First-principles data

* In₃GaTe₃S in Cm, neutral antisite sulfur on the indium sublattice (S_In) (4-fold site), 32-atom cell, μi = μi(pure element): HSE06 (remark: doubtful: it includes the strain energy of another functional's geometry) defect formation energy 2.60 eV
* In₇AsSb₆ in R3m, neutral vacancy on the indium sublattice (V_In) (site 7 of 7), 42-atom host supercell: WC density of states within about 0.4 eV of the Fermi level 0.243 states/eV per atom
* Zr₄IrGa in I422, neutral vacancy on the gallium sublattice (V_Ga), 24-atom host supercell: MS-PBEl density of states within about 0.4 eV of the Fermi level 1.125 states/eV per atom
* Mg₁₄AgIn in P4/mmm, neutral vacancy on the magnesium sublattice (V_Mg) (site 3 of 5), 32-atom host supercell: rVV10 density of states within about 0.4 eV of the Fermi level 0.435 states/eV per atom
* Ti₃Ru in P4/mmm, magnesium at the titanium position (Mg_Ti) (14-fold site), 1 of 24 replaced: PBEsol density of states within about 0.4 eV of the Fermi level 1.131 states/eV per atom
* TaNb2Mo5 in Fmmm: r2SCAN+SOC computed band gap 0.00 eV
* Cu2HgSiSe2Te2 in C2, Cl substituting for Se, 1 in 8: GAM (remark: doubtful) substitution energy -0.37 eV
* SrCuSeF in P4/nmm: r²SCAN volume 18.2 Å³ per atom [lab value: volume 18.25 Å³/atom (diffraction)]